{"compound": "Sc2MgZn3", "space_group": "P-3m1", "system": "(0001) surface, ending in half a plane of Mg over Zn", "method": "r²SCAN", "surface energy [J/m^2]": 1.35}
{"compound": "Ga4SnS7", "space_group": "Pc", "system": "interstitial S", "method": "r2SCAN with HSE06 band edges", "remark": "further charges may be stable", "emission bandwidth at 300 K for electron capture by a center of charge +2 [eV]": 0.47}
{"compound": "Sr2IrIn8", "space_group": "P4/mmm", "system": "(101) surface, ending in In over In and Sr and, on the other side, ending in In over Sr", "method": "r²SCAN", "averaged surface energy E_surf [J/m^2]": 0.74, "tensile surface stress averaged over both faces and all in-plane directions [N/m]": 0.8}
{"compound": "YVO4", "space_group": "I41/amd", "system": "interstitial V", "method": "HSE", "remark": "further charges may be stable", "(4+/3+) CTL above the VBM [eV]": 0.81, "(4+/3+) CTL below the CBM [eV]": 3.76, "(3+/2+) CTL above the VBM [eV]": 2.19, "(3+/2+) CTL below the CBM [eV]": 2.38, "(2+/+) CTL above the VBM [eV]": 2.98, "(2+/+) CTL below the CBM [eV]": 1.59}
{"compound": "Ba3Sc4O9", "space_group": "R-3m", "method": "r²SCAN", "E_above_hull [meV per atom]": 0.0, "E_coh [eV/atom]": 6.51, "ρ_calc [g/cm³]": 5.30}
{"compound": "SrVO2(PO4)", "space_group": "P21/c", "system": "(100) surface, ending in O over O and VP, from the bulk band edges", "method": "HSE", "IP [eV]": 9.38}
{"compound": "GaAs", "system": "He migration by the interstitial mechanism, zinc-blende, charge 0", "method": "r²SCAN", "migration energy barrier for 3D percolation [eV]": 0.69}
{"compound": "CaNi2Ge2", "space_group": "I4/mmm", "system": "(001) surface, ending in half a plane of Ca over Ge", "method": "r²SCAN", "work function φ [eV]": 2.39}
{"compound": "Y2ZnSe4", "space_group": "Fd-3m", "system": "Tb on Y's site, in the growth that favours it most", "method": "r2SCAN+rVV10 with HSE06 band edges", "formation energy ΔE_f with the Fermi level at the center of the bandgap [eV]": 0.11}
{"compound": "cubic Y2O3", "system": "Ca-N pair (Ca_{Y}–N_{O})", "method": "r²SCAN", "(3+/2+) CTL above the VBM [eV]": 0.49, "(2+/+) CTL above the VBM [eV]": 1.28, "(+/-) CTL above the VBM [eV]": 1.31, "(-/2-) CTL above the VBM [eV]": 2.30}
{"compound": "ZrSb", "space_group": "Cmcm", "system": "(021) surface, terminated by Zr over Sb and 2 Zr and, on the other side, terminated by Sb over Sb", "method": "r²SCAN", "averaged surface energy E_surf [J/m^2]": 1.26, "tensile surface stress averaged over both faces and all in-plane directions [N/m]": 0.9}
{"compound": "m-ZrO2", "system": "Mg-Sc pair (Mg_{Zr}–Sc_{Zr})", "method": "HSE", "remark": "the host may rearrange around Mg_Zr–Sc_Zr(0)", "(0/-) CTL above the VBM [eV]": 1.21, "(0/-) CTL below the CBM [eV]": 4.00}
{"compound": "Ta5Se2", "space_group": "I4/mmm", "method": "r2SCAN+rVV10", "single-layer strain on separation from the parent crystal [%]": 0.0, "bulk interlayer spacing [Å]": 11.69, "d_min (interlayer, atom to atom) [Å]": 3.67}
{"compound": "K3Co2F7", "space_group": "C2", "system": "(100) surface, terminated by F over K", "method": "r2SCAN+U", "sphere-integrated magnetisation of the outermost cobalt atoms [μ_B]": 2.61}
{"compound": "Sr3CuRhO6", "space_group": "C2/c", "system": "(001) surface, ending in O over SrCu, from the bulk band edges", "method": "HSE", "IP [eV]": 4.59}
{"compound": "C9H6CoN6O2", "space_group": "C2/m", "system": "(40-1) surface, terminated by N (out of C2H4N) over 3 N (out of C2N3), 2 C (out of C2N3), H2N, N, 2 O, C, C2H4 (out of C2H4N) and 2 C", "method": "r2SCAN+rVV10", "calculated electronic band gap of the surface [eV]": 1.34}
{"compound": "In2GeSe", "space_group": "I-42d", "system": "hole trapped by its own lattice distortion", "method": "r2SCAN+rVV10", "remark": "no self-trapped carrier was found", "self-trapping energy E_ST [eV]": 0.00}
{"compound": "alpha-quartz SiO2", "space_group": "P3221", "system": "Ge on Si's site", "method": "HSE", "(0/-) CTL above the VBM [eV]": 7.20, "(0/-) CTL below the CBM [eV]": 0.58}
{"compound": "Al2Sn(BO3)2F2", "space_group": "I4_1/amd", "system": "S-on-F substitution, in the growth that favours it most", "method": "r2SCAN with HSE06 band edges", "formation energy ΔE_f with the Fermi level at the center of the bandgap [eV]": 2.84}
{"compound": "Zr3Ru4In", "space_group": "R-3m", "system": "(01-12) surface, terminated by a half layer of Ru over 2 Zr, 2 Ru and ZrIn and, on the other side, terminated by a half layer of Ru over ZrIn, 2 Ru and 2 Zr", "method": "r²SCAN", "averaged surface energy E_surf [J/m^2]": 2.47, "tensile surface stress averaged over both faces and all in-plane directions [N/m]": 2.6}
{"compound": "Na2CuF4", "space_group": "P2_1/c", "system": "(10-2) surface, terminated by Na over F, from the bulk band edges", "method": "HSE", "IP [eV]": 7.09}
{"compound": "Cu7Ag", "space_group": "P4/mmm", "system": "(101) surface, terminated by Cu over Cu, Cu and Ag", "method": "r²SCAN", "work function φ [eV]": 4.44}
{"compound": "Dy2CoGa8", "space_group": "P4/mmm", "system": "(001) surface, terminated by 2 Ga over DyGa and, on the other side, terminated by DyGa over 2 Ga", "method": "r²SCAN", "averaged surface energy E_surf [J/m^2]": 0.86, "tensile surface stress averaged over both faces and all in-plane directions [N/m]": 1.7}
{"compound": "Zn3MoN4", "space_group": "Pmn21", "system": "(001) surface, ending in 3 N over Zn3Mo, from the bulk band edges", "method": "HSE", "IP [eV]": 7.05}
{"compound": "Ba2SrB18", "space_group": "P4/mmm", "system": "(001) surface, terminated by a half layer of Ba over B, 4 B, B and Sr", "method": "r²SCAN", "work function φ [eV]": 2.39}
{"compound": "SrMgP3O2N5", "space_group": "P2_1/c", "system": "Mg-on-Sr antisite", "method": "r2SCAN with HSE06 band edges", "zero-phonon line (ZPL) for hole capture at q = -1 [eV]": 5.03, "lattice relaxation energy for hole capture by the -1 charge state [eV]": 1.08, "mean energy of the phonons coupled to hole capture by a centre of charge -1 [meV]": 60, "lower limit of the Huang-Rhys parameter for hole capture at q = -1": 18.0, "classical barrier ΔE_b for non-radiative hole capture in the -1 charge state [eV]": 3.61, "emission peak energy for radiative hole capture in charge state -1 [eV]": 3.95}
{"compound": "MnS2", "space_group": "Pnnm", "system": "neutral Mn vacancy, Mn-rich", "method": "r²SCAN", "ΔE_f [eV]": 3.01}
{"compound": "Ga2Hf5N3", "space_group": "R-3m", "system": "(0001) surface, terminated by Ga over Hf and N", "method": "r²SCAN", "work function φ [eV]": 4.30}
{"compound": "CuIn", "space_group": "P6/mmm", "system": "(0001) surface, terminated by Cu3In over 2 In", "method": "r²SCAN", "work function φ [eV]": 4.36}
{"compound": "Zn2GeSiN4", "space_group": "I-4", "system": "C-on-N substitution", "method": "r2SCAN with HSE06 band edges", "unpaired-spin count for q = +3": 0.00, "unpaired-spin count for q = +2": 1, "unpaired-spin count for q = +1": 0.00, "unpaired-spin count for q = 0": 1, "unpaired-spin count for q = -1": 0.00}
{"compound": "hcp Gd", "space_group": "P63/mmc", "system": "(10-10) surface, ending in Gd over Gd", "method": "r²SCAN", "work function φ [eV]": 3.21, "lab value": "Gd (P63/mmc): work function = 3.1 eV"}
{"compound": "HfO2", "space_group": "Pca2_1", "system": "Ni-on-Hf substitution", "method": "HSE", "0–0 transition energy for electron capture starting from charge state -1 [eV]": 4.81, "Franck–Condon relaxation energy on electron trapping by the -1 charge state [eV]": 1.23, "average phonon energy ⟨ħω⟩ for electron trapping at a defect of charge -1 [meV]": 68, "lower bound on the Huang–Rhys factor S for electron capture in charge state -1": 18.1, "classical electron capture barrier ΔE_b (initial charge -1) [eV]": 2.59, "peak photon energy emitted if electron capture by the -1 charge state is radiative [eV]": 3.57}